First-principles data

DFT-LDA run on SnSb2Te4 [R-3m], +1.2% biaxial strain in the (0001) plane (remark: without LO-TO splitting) finished: maximum zone-center phonon frequency (no LO-TO splitting) = 162 cm-1; vs expt.: unstrained SnSb2Te4 (R-3m): highest zone-centre phonon = 160.9 cm⁻¹ (Raman scattering)
PET-MAD-S 1.6+D3(BJ) (machine-learned potential) run on LaSc2H3At6 [No. 8], on the lattice of LaSc2F3At6 (remark: without LO-TO splitting) finished: maximum zone-center phonon frequency (no LO-TO splitting) = 967 cm-1
PBEsol+D3(BJ) run on Rb4ClBr3 [No. 221], +2.4% uniaxial strain along [110], other dimensions held (remark: without LO-TO splitting) finished: maximum zone-center phonon frequency (no LO-TO splitting) = 113 cm-1
r2SCAN meta-GGA run on Cd3Hg2S4Se [No. 160] (remark: without LO-TO splitting) finished: maximum zone-center phonon frequency (no LO-TO splitting) = 288 cm-1